First-principles data

calcium hexaboride (CaB6) (Pm-3m), (110) surface plane, 14.7 Å thick layer
functional: HSE06 hybrid DFT
E_vac − E_F: 5.02 eV
expt.: CaB6 (Pm-3m): work function 2.9 eV (thermionic)

B2NP (R3m)
functional: HSE06@PBE
theoretical electronic band gap: 0.98 eV

tetragonal perovskite PTO
functional: DFT (PBEsol)
lattice constant a: 3.860 Å
expt.: a = 3.9, c = 4.151 Å (diffraction)

Al2In2PAs3 (Pmm2)
functional: DFT (PBE)
B_0: 61 GPa